Simulation summary

According to rigid-ion Morse (force field), brookite titanium(IV) oxide (Pbca, no. 61) has a volume of 10.8 Å³/atom. Experimentally, it has a volume of 10.72 Å³/atom (diffraction).
At the MACE-MPA-0 (machine-learned potential) level, tetragonal gold cadmium gallium oxide (AuCd2GaO4) (I-42m, no. 121) shows a volume of 15.6 Å³/atom.
According to GGA-PBEsol, NiWO4 (P2/c) (+1.5% biaxial strain in the (010) plane) (remark: not the ground state) has a volume of 10.6 Å³/atom. As measured, unstrained NiWO4 (P2/c) has a volume of 10.65 Å³/atom (diffraction).
At the HSE level, tetragonal strontium magnesium palladium silicide (SrMgPdSi2) (I-4m2, no. 119) shows a volume of 19.7 Å³/atom.
According to GGA-PBEsol, tetragonal MnRu intermetallic (P4/mmm, no. 123) has a volume of 12.2 Å³/atom.
According to r²SCAN, Ti4LiCu (Cmmm) has a volume of 15.7 Å³/atom.
At the PET-OMat-S (machine-learned potential) level, monoclinic CaC2N2Se2 (C2/c, no. 15) (under uniaxial strain of +3.6% in the [010] direction) shows a volume of 19.6 Å³/atom.
At the r2SCAN+D3(BJ)-ATM level, cubic cesium potassium molybdenum bromide (Cs2KMoBr6) (Fm-3m, no. 225) shows a volume of 36.4 Å³/atom.
At the r2SCAN-L level, tetragonal NbVPt3Zn intermetallic (I4/mmm, no. 139) shows a volume of 15.1 Å³/atom.
At the r²SCAN level, tetragonal hafnium germanide (Hf2Ge) (I4/mcm, no. 140) (under uniaxial strain of -0.5% in the [110] direction) shows a volume of 19.1 Å³/atom.
According to HSEsol, orthorhombic Ti2NbAl9 intermetallic (Fmmm, no. 69) has a volume of 15.4 Å³/atom.
At the r2SCAN+rVV10 level, rhombohedral scandium indium antimonide (Sc2InSb) (R-3m, no. 166) shows a volume of 25.3 Å³/atom.
According to PET-OMat-S (machine-learned potential), tetragonal iron cobalt germanide (Fe2CoGe) (P4/mmm, no. 123) (ε_biax = +1% in the (100) plane) has a volume of 11.9 Å³/atom.
At the PET-MAD-S 1.6 (machine-learned potential) level, cubic CuAt (F-43m, no. 216) shows a volume of 29.8 Å³/atom.
At the GGA-PBEsol level, cubic BaNbO3 shows a volume of 13.5 Å³/atom. In experiments on BaNbO3 (Pm-3m), the volume is 13.18 Å³/atom (diffraction).
At the GGA-PBEsol level, rhombohedral cesium rubidium silver antimonide (Cs3Rb2AgSb2) (R-3m, no. 166) shows a volume of 41.9 Å³/atom.